Calculated properties

Formula	Space group	Case	Functional	Remark	Result	measured
tetragonal LuTi2Ir2	I4/mmm	-	PBEsol+DMFT	-	largest long-lived d-shell local moment in the paramagnetic state 0.104 μB; maximum equal-time d-shell moment 1.581 μB; quasiparticle mass renormalisation 1.087	-
MgPb3Se2Te2	R3m	-3% biaxial strain in the (10-10) plane, other dimensions held	DFT (r2SCAN)	-	hole effective mass m_h* harmonically averaged over directions 0.146 mₑ; strain energy per atom 20.32 meV/atom; mean in-plane normal stress in the tension-positive convention -3.889 GPa	-
orthorhombic ScYAl2N4	Cmmm	at a pressure of 6 GPa	hybrid DFT (HSE06)	-	mean atomic volume 10.6 Å³ per atom	-
HfTiGe2O8	C2/m	-	HSEsol	-	calculated lowest direct band-gap energy E_dir 3.039 eV	-
monoclinic C3H6MoN2O6	P2_1/m	at a pressure of 4.5 GPa	hybrid DFT (HSE06)	-	calculated VBM–CBM gap 3.80 eV	-
tetragonal WPtNi2Ge2	P4mm	-	HISS	-	calculated VBM–CBM gap 0.00 eV	-
orthorhombic TiMoCo5Pt	Pmm2	-	DFT (r2SCAN)	-	calculated VBM–CBM gap 0.00 eV	-
Cr5Fe3	Cmmm	-	DFT (LDA)	doubtful	formation enthalpy 0.03 eV atom⁻¹	-
hexagonal Ta2MoSe4Te2	P-6m2	-	HSEsol	-	calculated VBM–CBM gap 0.00 eV	-
B2 PdCu	Pm-3m	-	DFT (r2SCAN)	-	formation enthalpy -0.13 eV atom⁻¹	formation enthalpy = -25.3 kJ/mol
zircon-type LuVO4	I4_1/amd	uniaxially strained by +1% along [110]	DFT (r2SCAN)	-	a-axis length 7.044 Å; c-axis lattice parameter 6.225 Å; ρ_calc 6.235 g/cm3; average nearest-neighbour interatomic distance 1.801 Å; distance from vanadium to the closest atom in its first coordination shell 1.711 Å; distance from V to its farthest first-shell neighbor 1.711 Å	LuVO4 (zircon-type, I41/amd): density = 6.266 g/cm³ (single crystal, 296 K, X-ray density, single-crystal X-ray diffraction); unstrained LuVO4 (I41/amd): a = 7.027, c = 6.231 Å (295 K, powder XRD)
tetragonal Fe6PtPdNi2	P4mm	(001) plane strained biaxially by -3%	DFT (PBEsol)	-	net magnetization 1.78 Bohr magnetons per atom	-
tetragonal Pd5AuP	P4/mmm	-	SCAN	-	formation enthalpy -0.36 eV atom⁻¹	-
trigonal Ta2Re2STe7	P3m1	-	rVV10	-	net magnetization 0.04 Bohr magnetons per atom	-
trigonal Rb3ErV2O8	P-3m1	cell parameters taken from K3ErV2O8	hybrid DFT (HSE06)	-	calculated VBM–CBM gap 5.03 eV	-
tetragonal Ca3In2O5Se	P4/mmm	-	SCAN0	-	calculated VBM–CBM gap 3.00 eV	-
orthorhombic MgCu2O3	Pmmn	uniaxially strained by +1% along [100]	optPBE-vdW	-	mean atomic volume 10.4 Å³ per atom	unstrained MgCu2O3 (Pmmn): volume = 9.94 Å³/atom (diffraction)
rhombohedral CdSnO3	R3c	ordering with R3 symmetry, 100% of pairs unlike	DFT (r2SCAN)	-	ρ_calc 7.481 g/cm3; average nearest-neighbour interatomic distance 2.081 Å	CdSnO3 (perovskite type, Pnma): density = 7.615 g/cm³ (X-ray cell volume)
CuPt2NiAl4	Cmmm	-	DFT (LDA)	-	density of states within about 0.2 eV of the Fermi energy 0.298 states/eV per atom	-
rhombohedral GeSi5	R32	-	DFT (PBEsol)	-	calculated lowest direct band-gap energy E_dir 0.765 eV	-
monoclinic W2P3	C2/m	-	rev-vdW-DF2	-	density of states within about 0.2 eV of the Fermi energy 0.328 states/eV per atom	-
monoclinic InGaAl8As4P6	Pm	(001) biaxial strain, ε_∥ = +1.5%, ε_⊥ = 0	DFT (r2SCAN)	-	hole effective mass m_h* harmonically averaged over directions 0.295 mₑ; strain energy per atom 6.077 meV/atom; mean in-plane normal stress in the tension-positive convention 2.899 GPa	-
hexagonal Ni2In	P63/mmc	-	M06-SX	-	calculated VBM–CBM gap 0.00 eV	-
cubic Li2PtIn	F-43m	-	vdW-DF-cx	-	bulk elastic modulus 79 GPa	-